With r²SCAN+U+rVV10, we obtain for Cs2MgCrCl6 in C2/m a net moment of 0.00 μB/atom.

Experimentally, Mn2O3 (Ia-3) has a volume of 10.44 Å³/atom (diffraction). With r²SCAN+U, we obtain for Mn2O3 in C2/c a volume of 10.4 Å³/atom.